DFT results

Crystal & Space group & experiment & Theory & Remark & Result \\
\hline
Ba4Cu3Ge20 & Pm-3n & volume = 22.53 Å³/atom (diffraction) & r2SCAN & - & volume 22.6 Å³/atom \\
Al$_{2}$BaPdPt & P4/nmm, No. 129 & - & r2SCAN & - & elastic constant (C11) 115 GPa; elastic constant (C12) 68.8 GPa; elastic constant (C13) 71.5 GPa; elastic constant (C33) 101 GPa; elastic constant (C44) 30.3 GPa; elastic constant (C66) 6.2 GPa \\
Cl$_{6}$NiSn & P$\bar{3}$1c, No. 163 & - & r²SCAN+U+rVV10 shifted to the HSE06 gap & - & onset of direct absorption at 1 per μm 4.38 eV; calculated onset above band gap 0.20 eV; onset of direct absorption at 10 per μm 4.62 eV; direct absorption at 589 nm 0.00 per μm; efficiency of an ideal solar cell 0.5 μm thick by direct absorption 0.0 % \\
KAuH2Cl8 & P-1 & - & r²SCAN+rVV10 & - & energy above hull 33 meV/atom; cohesive energy 2.45 eV/atom; density 2.99 g/cm³; formation energy with spin-orbit coupling -0.800 eV/atom \\
BPdPt$_{2}$ & Pnma, No. 62 & - & r2SCAN & - & interband ε2 (0.5 eV) 88; interband ε2 (0.75 eV) 61; interband ε2 (1 eV) 45; interband ε2 (1.25 eV) 34; interband ε2 (1.5 eV) 24; interband ε2 (2 eV) 19 \\
Fr$_{2}$MgSn & Cmcm, No. 63 & - & r2SCAN & - & mean Bader charge (Fr) 0.63 e; mean Bader charge (Mg) 1.05 e; mean Bader charge (Sn) -2.32 e \\
F$_{6}$HgNiRb$_{2}$ & Fm$\bar{3}$m, No. 225 & - & r²SCAN+U & - & mean Bader basin volume (Rb) 24.0 Å³; mean Bader basin volume (Hg) 17.2 Å³; mean Bader basin volume (Ni) 8.6 Å³; mean Bader basin volume (F) 14.1 Å³ \\
Al$_{7}$Cu$_{2}$LaY$_{2}$ & R$\bar{3}$m, No. 166 & - & r2SCAN & - & mean Bader basin volume (La) 22.2 Å³; mean Bader basin volume (Y) 16.9 Å³; mean Bader basin volume (Cu) 20.6 Å³; mean Bader basin volume (Al) 18.4 Å³ \\
BaCuGeSi$_{2}$Sr & Fmmm, No. 69 & - & r2SCAN & - & absorption of a small sphere in water (400 to 700 nm) 11 μm²/μm³; absorption of a small sphere in water (700 to 1350 nm) 5.0 μm²/μm³ \\
CoCu$_{2}$La$_{4}$ & C2/m, No. 12 & - & r2SCAN & - & calculated band gap 0.00 eV \\
BaHgGeS4 & Ama2 & - & r²SCAN+rVV10 & - & gap slope with pressure -36.7 meV/GPa; calculated gap slope with log volume 1.37 eV; calculated least direct gap slope with log volume 1.37 eV; hydrostatic bulk modulus 37.2 GPa \\
Ra2MnMoO6 & Fm-3m & - & HSE06 & - & calculated least direct gap 2.71 eV; calculated band gap with spin-orbit coupling 2.71 eV \\
Cl$_{6}$InPbRb & P$\bar{3}$1c, No. 163 & - & r²SCAN+rVV10 & - & electron mass (in the ab plane) 2.3 m_e; electron mass (along c) 2.5 m_e \\
ZnGa5Al6 & C2/m & - & r2SCAN & - & resistivity times mean free path along worst axis 6.88 ×10⁻¹⁶ Ω m² \\
ordered LaMg$_{0.5}$Zn$_{0.5}$ & P4/mmm, No. 123 & - & r2SCAN & - & colour CIELAB (L*) 82; colour CIELAB (a*) 2; colour CIELAB (b*) -2; colour CIELAB (C*) 3 \\
Sr2AgAuAs2 & P-6m2 & - & r²SCAN+rVV10 & - & mean Bader charge (Sr) 1.45 e; mean Bader charge (Ag) -0.27 e; mean Bader charge (Au) -0.70 e; mean Bader charge (As) -0.97 e \\
BaPaSe$_{4}$Tl$_{2}$ & P2/m, No. 10 & - & r²SCAN+rVV10 & - & magnetisation 0.045 T; spin polarisation at Fermi level 100 % \\
Ba$_{2}$NbO$_{6}$Sb & Pmmn, No. 59 & - & r2SCAN & - & electrons per atom (filled shells, Sb 5p) 1.5; band centre from the valence band top (filled shells, Sb 5p) -4.57 eV; electrons per atom (filled shells, O 2p) 5.0; band centre from the valence band top (filled shells, O 2p) -3.36 eV \\
CuFe$_{2}$Pt$_{2}$ & C2/m, No. 12 & - & r2SCAN & - & nearest neighbours (Fe–Fe) 2.51 Å; nearest neighbours (Fe–Pt) 2.55 Å; nearest neighbours (Pt–Cu) 2.64 Å \\
MnNbSi & P4/nmm, No. 129 & - & r2SCAN & - & site moments (Nb) -0.08 μB; site moments (Mn) 2.29 μB; site moments (Si) -0.04 μB \\
Ge$_{6}$NiY$_{2}$ & Cmmm, No. 65 & - & r2SCAN & - & interband ε2 (0.5 eV) 56; interband ε2 (0.75 eV) 32; interband ε2 (1 eV) 25; interband ε2 (1.25 eV) 28; interband ε2 (1.5 eV) 27; interband ε2 (2 eV) 22 \\
Cl$_{6}$KLiSb & P$\bar{3}$1c, No. 163 & - & r²SCAN+rVV10 & - & magnetisation 0.047 T \\
Au$_{3}$Li$_{3}$Zn$_{2}$ & Immm, No. 71 & - & r2SCAN & - & permittivity at 633 nm (ε1) -17; permittivity at 633 nm (ε2) 13 \\
CaMg$_{2}$Sn$_{2}$Sr & P$\bar{3}$m1, No. 164 & - & r2SCAN & metallic, and in good metals electrons carry most of the heat & bulk over shear modulus 1.29; longitudinal sound speed 4.40 km/s; transverse sound speed 2.72 km/s; mean sound speed 3.00 km/s; Debye temperature 293 K; minimum lattice thermal conductivity 0.59 W/(m K) \\
Sc2MgIr & P4/mmm & - & r2SCAN & - & volume 19.9 Å³/atom \\
In$_{3}$NbZr$_{4}$ & I4/mcm, No. 140 & - & r2SCAN & - & electrons per atom (filled shells, In 5p) 2.4; band centre from the Fermi level (filled shells, In 5p) -2.14 eV \\
Cd$_{2}$InLiSe$_{4}$ & Cm, No. 8 & - & r²SCAN+rVV10 & - & electron mass (along b) 0.16 m_e; electron mass (at 23° from the normal to the ab plane) 0.17 m_e; electron mass (at 4° from [10−1]) 0.19 m_e \\
BrF$_{7}$Rb$_{2}$ & C2/c, No. 15 & - & r²SCAN with spin–orbit coupling & - & valence spin splitting 0.00 meV; valence spin splitting coefficient α 0.00 eV Å; conduction spin splitting 0.00 meV; conduction spin splitting coefficient α 0.00 eV Å \\
CaMn$_{2}$O$_{6}$Pu & R3, No. 146 & - & r²SCAN+U & - & nearest neighbours (Mn–O) 1.95 Å; nearest neighbours (Pu–O) 2.25 Å; nearest neighbours (Ca–O) 2.33 Å \\
O$_{3}$PRb & P2$_{1}$/c, No. 14 & - & r2SCAN & - & calculated band gap 5.70 eV \\
C$_{8}$H$_{9}$NO$_{3}$ & P$\bar{1}$, No. 2 & - & r²SCAN+rVV10 & - & elastic constant (C24) -0.6 GPa; elastic constant (C25) 4.6 GPa; elastic constant (C26) -3.7 GPa; elastic constant (C34) -2.2 GPa; elastic constant (C35) -9.4 GPa; elastic constant (C36) 3.3 GPa \\
NpHICl & R3m & - & r²SCAN+rVV10 & - & mean Bader charge (Np) 1.86 e; mean Bader charge (H) -0.59 e; mean Bader charge (I) -0.56 e; mean Bader charge (Cl) -0.71 e \\